Calculated properties

rSCAN run on orthorhombic ordered Sc0.6In0.4N (Immm) finished: conduction-band effective mass = 0.34 m_e
DFT-r2SCAN run on monoclinic Ni8Pt2Co (C2/m) finished: mean density of states in a window of roughly ±0.4 eV centred on EF = 1.067 states/eV per atom, DOS spin polarization near EF = -70.28 %, maximum local spin moment = 2.044 Bohr magnetons
DFT-PBEsol run on monoclinic Ga3Al3S6TeSe2 (Cm) finished: conduction-band effective mass = 0.21 m_e
DFT-HSE06 run on triclinic ordered AgAl0.5In0.5S0.5Te1.5 (P1) finished: computed Eg (direct) = 1.585 eV, direction-averaged hole mass mh (harmonic mean) = 0.323 m_e
DFT-r2SCAN run on TiNbSi4 (C2/m), +1.5% biaxial strain in the (001) plane finished: mean density of states in a window of roughly ±0.4 eV centred on EF = 0.399 states/eV per atom, strain-induced change in total energy = 4.757 meV/atom, average of the two in-plane principal stresses (tension taken as positive) = 3.608 GPa
rVV10 run on NbHfPt2S8 (C2/m) finished: volume = 20 Å3/atom
HISS run on C15 Fe2Zr (Fd-3m) finished: magnetic moment per atom = 1.3 μB per atom [measured: net moment = 1.05 μB/atom (at 4.2 K)]
DFT-HSE06 run on orthorhombic ordered BaHf0.5Zr0.5F6 (C222), +0.5% biaxial strain in the (100) plane finished: computed Eg (direct) = 8.822 eV, strain-induced change in total energy = 0.184 meV/atom, average of the two in-plane principal stresses (tension taken as positive) = 0.880 GPa
MS2 run on PtNi4 (I4/m), +1.6% biaxial strain in the (001) plane finished: magnetic moment per atom = 0.7 μB per atom
DFT (LDA) run on cubic ordered Ba0.5Ca0.5HfO3 (Fm-3m), on the lattice of BaSrHf2O6 finished: conduction-band effective mass = 0.47 m_e
DFT-PBEsol run on orthorhombic Pb3SnMg2Fe6 (Imm2), at 9 GPa finished: magnetic moment per atom = 0.9 μB per atom
DFT-r2SCAN run on tetragonal TiFe4Si3 (P4/mmm), +2% biaxial strain in the (001) plane finished: lattice constant a = 4.005 angstrom, lattice constant c = 5.497 angstrom, mass density = 6.695 g/cm3, mean nearest-neighbour (NN) spacing = 2.415 angstrom, min. Ti–1NN distance = 2.458 angstrom, longest Ti bond length in the first coordination shell = 2.458 angstrom
DFT-PBEsol run on HfZr4Zn (P4/mmm) finished: mean density of states in a window of roughly ±0.2 eV centred on EF = 1.204 states/eV per atom, isotropic shear modulus μ (Hill approximation) = 33.87 GPa, Young's modulus (Voigt–Reuss–Hill average) = 91.51 GPa, C11 = 149.3 GPa, C12 = 58.94 GPa, C13 = 95.01 GPa
DFT-r2SCAN run on monoclinic Cd2CaK2Te4 (C2/m) finished: volume = 35 Å3/atom
DFT (LDA) run on monoclinic RuO4 (C2/c), +2% biaxial strain in the (001) plane, other dimensions held (remark: doubtful) finished: direction-averaged hole mass mh (harmonic mean) = 2.045 m_e
MACE-MPA-0 (machine-learned potential) run on tetragonal InCu2U2 (P4/mbm) (remark: not the ground state) finished: formation energy from the elements = 0.3 eV atom⁻¹
DFT-r2SCAN run on Ba2Fe2O5 (P4/mmm), spins parallel finished: computed Eg = 0.0 eV
DFT-r2SCAN run on orthorhombic ordered Hf0.75Zr0.25O2 (Amm2), +2% biaxial strain in the (001) plane finished: volume = 12 Å3/atom
vdW-DF-C09 run on CoCuBi3 (P63mc), on the lattice of CoCuSn3 finished: mean density of states in a window of roughly ±0.2 eV centred on EF = 0.610 states/eV per atom
DFT-PBEsol run on monoclinic AgAu4Sb (C2/m) finished: volume = 18 Å3/atom
rev-vdW-DF2 run on AsO (Cmc21), at 4.5 GPa finished: computed Eg = 0.0 eV
vdW-DF-C09 run on tetragonal ZnHgCdTe3 (I4mm), at 1 GPa finished: computed Eg = 0.0 eV
PET-OMat-S (machine-learned potential) run on tetragonal TiCa2S2Se2 (I4/mmm) (remark: without LO-TO splitting) finished: maximum zone-center phonon frequency (no LO-TO splitting) = 371 cm^-1
DFT (LDA) run on orthorhombic Hf3SnPb2O9 (Cmmm) finished: volume = 14 Å3/atom
GFN1-xTB (tight binding) run on Ga3AlP2SbAs (P1), at 2 GPa finished: volume = 23 Å3/atom
HSE06+D3(BJ) run on monoclinic PtSnVSe6 (Cm), spins ferromagnetic finished: maximum local spin moment = 1.840 Bohr magnetons
DFT-HSE06 run on monoclinic Co7Ti3 (C2/m), at 10 GPa finished: mean density of states in a window of roughly ±0.2 eV centred on EF = 0.367 states/eV per atom
DFT-PBEsol run on LaSnO2Br (Cm) finished: volume = 20 Å3/atom
r2SCAN+rVV10 run on monoclinic Fe2Se3O12 (P2_1/c) (remark: not the ground state) finished: magnetic moment per atom = 0.6 μB per atom
SevenNet-0 (machine-learned potential) run on rhombohedral Sn3Pb4Te7 (R3m) finished: formation energy from the elements = -0.4 eV atom⁻¹
DFT-r2SCAN run on monoclinic ordered ScTe0.5Se0.5 (Cm) finished: volume = 23 Å3/atom
LDA+U run on beta-tridymite SiO2 (remark: doubtful) finished: direction-averaged hole mass mh (harmonic mean) = 1.429 m_e